Calculated properties

According to PBEsol+D3(BJ), cotunnite-type SrH2 [Pnma] has a hole mass (harmonic mean over directions) of 2.492 m_e.
According to GGA-PBEsol, tin monosulfide [Pnma] (+1.5% isotropic strain within the (100) plane) has a volume of 24 Å³/atom. Experiment gives unstrained SnS (Pnma) a volume of 24.54 Å³/atom (diffraction).
At the PBE+D3 level, InSe [F-43m] shows a volume of 35 Å³/atom.
At the HSE03 level, SnHfS2Se2 [P3m1] shows a calculated band gap of 1.2 eV.
According to MACE-MPA-0 (machine-learned potential), ordered InAs0.5Sb0.5 [R3m] ([1-100] axis strained uniaxially by +2%) has a volume of 33 Å³/atom.
According to GGA-PBEsol, Ga2Pd2Ce [P4/nmm] (-0.75% isotropic strain within the (110) plane) has a volume of 18 Å³/atom.
According to PET-OMAD-S (machine-learned potential), V6SiAs [Pm-3] has a shear modulus (Hill average) of 95.57 GPa, a Young's modulus (Hill average) of 244.9 GPa, an elastic constant C11 of 327.5 GPa, an elastic constant C12 of 116.0 GPa, an elastic constant C44 of 89.31 GPa and a Poisson's ratio (Hill average) of 0.281.
At the GGA-PBE level, AlInMnNi [P4/mmm] (+2% biaxial strain in the (001) plane) shows a strain normal to the (001) plane of -2.399 %.